{"formula": "ZrSiO4", "sg": "I41/amd", "xc": "r²SCAN", "electronic part of the relative permittivity (εel)": 3.87, "experiment": "electronic permittivity = 3.84 (zircon, above 10^12 Hz)"}
{"formula": "GaPd2", "sg": "Pnma", "xc": "vdW-DF-cx", "volume [Å^3/atom]": 14.4, "experiment": "volume = 14.54 Å³/atom (diffraction)"}
{"formula": "layered perovskite RuSr2O4", "xc": "GGA-PBE", "C33 [GPa]": 224, "C44 [GPa]": 61.7, "C66 [GPa]": 55.7, "experiment": "C33 = 257.2 GPa (tetragonal layered perovskite, single crystal, 4 K, resonant ultrasound spectroscopy), C44 = 69.5 GPa (tetragonal layered perovskite, single crystal, 4 K, resonant ultrasound spectroscopy), C66 = 61.2 GPa (300 K, resonant ultrasound spectroscopy)"}
{"formula": "2H-WSe2", "xc": "r²SCAN+D4", "ΔEf [eV per atom]": -0.62, "experiment": "formation enthalpy = -0.6402 eV/atom (298 K)"}
{"formula": "t-Na3SbS4", "xc": "PBE+D3", "remark": "without LO-TO splitting", "highest Γ-point phonon frequency [cm-1]": 381}
{"formula": "NaBO2", "sg": "R-3c", "xc": "r²SCAN", "ΔEf [eV per atom]": -2.44, "experiment": "formation enthalpy = -977 kJ/mol, or -2.531 eV/atom (298 K)"}
{"formula": "rhombohedral Sb2Te3", "sg": "R-3m", "xc": "revPBE", "remark": "it relaxed far from the starting structure", "ΔEf [eV per atom]": -0.14, "experiment": "formation enthalpy = -56.5 kJ/mol (rhombohedral, 298 K)"}
{"formula": "Ni13Nd3B2", "sg": "P6/mmm", "xc": "RPBE", "volume [Å^3/atom]": 13.8, "experiment": "volume = 13.14 Å³/atom (diffraction)"}